Calculated properties

| Crystal | Space group | Case | Method | Remark | Average volume per atom [Å³ per atom] | experimental value |
|---|---|---|---|---|---|---|
| wurtzite indium mononitride | No. 186 | - | SevenNet-l3i5+D3(BJ) (machine-learned potential) | - | 15.8 | volume = 15.39 Å³/atom (diffraction) |
| ScPb2BiO6 | Amm2 | - | DFT-PBEsol | - | 14.6 | - |
| TaVN2 | P-6m2 | at 12 GPa | DFT-PBEsol | - | 9.3 | - |
| Hf4CN | No. 119 | -1.5% (001) biaxial strain | DFT-PBEsol | - | 15.3 | - |
| zirconium disulphide | No. 164 | P = 3 GPa | GFN1-xTB (tight binding) | doubtful: it relaxed to a cell whose proportions differ from the given one's by over 8% | 20.6 | - |
| TaNiSi2 | No. 139 | - | SCAN | - | 13.2 | - |
| Li2Pd3SSe8 | No. 166 | - | MACE-MPA-0 (machine-learned potential) | - | 22.1 | - |
| Sn2C3 | No. 166 | - | rVV10 | - | 15.0 | - |